## TiPt (space group No. 166)
RPA@r²SCAN results
ΔHf: -0.56 eV atom⁻¹

## C5H4N2O2 (space group P21/m)
HSE06+BSE results
binding energy of the lowest zero-momentum exciton: 2.617 eV
lowest bright exciton energy: 3.508 eV

## TiV3Si2C6 (space group No. 156)
BEEF-vdW results
average volume per atom: 11.5 Å^3/atom

## carbon tetrabromide (CBr4) (space group No. 121), at 3 GPa
PET-OMAD-S+D3(BJ) (machine-learned potential) results
average volume per atom: 22.6 Å^3/atom
measured: CBr4 (C2/c) at ambient pressure: volume = 31.88 Å³/atom (diffraction)

## Na2ScInCl6 (space group No. 146), R3 order with 100% unlike pairs
DD-RSH-CAM results
theoretical bandgap energy: 5.19 eV

## scandium oxide (Sc2O3) (space group No. 61), +2.4% biaxial strain in the (100) plane
PET-OMAD-S (machine-learned potential) results
strain energy: 11.70 meV per atom
mean in-plane normal stress in the tension-positive convention: 6.686 GPa

## In7P4As3 (space group R3m), R3m order with 29% unlike pairs
HSE06 results
average volume per atom: 26.8 Å^3/atom

## Ba2NbO4 (space group No. 139)
PBEsol results
K0: 124 GPa

## InAl5P2As4 (space group P3m1)
PBEsol results
orientationally averaged effective hole mass (harmonic average): 0.263 mₑ
median energy of optical excitations: 4.242 eV

## magnesium metagermanate (MgGeO3) (space group No. 11)
rev-vdW-DF2 results
orientationally averaged effective hole mass (harmonic average): 3.685 mₑ
G_VRH: 28.20 GPa
VRH Young's modulus: 73.17 GPa
Poisson's ratio νH in the Hill approximation: 0.297

## Zn4O3S (space group I-42m)
r2SCAN results
average volume per atom: 13.4 Å^3/atom

## Cu2CoHfSe4 (space group No. 121)
vdW-DF-cx results
remark: doubtful: it includes the strain energy of another functional's geometry
ΔHf: -0.35 eV atom⁻¹

## tribarium tungstate (Ba3WO6) (space group No. 225), at 15 GPa
PBEsol results
electron effective mass m*: 0.61 mₑ

## Mo2CoGe (space group F-43m)
SevenNet-0 (machine-learned potential) results
ΔHf: -0.05 eV atom⁻¹

## MnCo2Pb (space group No. 225), +0.75% uniaxial strain along [001]
PBEsol+DMFT results
largest long-lived d-shell local moment in the paramagnetic state: 3.590 μ_B
instantaneous d-shell moment (maximum over sites): 3.731 μ_B

## Te2SeSO8 (space group No. 8), -1.6% uniaxial strain along [100]
MACE-MPA-0 (machine-learned potential) results
strain energy: 0.948 meV per atom
uniaxial tensile stress (negative in compression): -1.170 GPa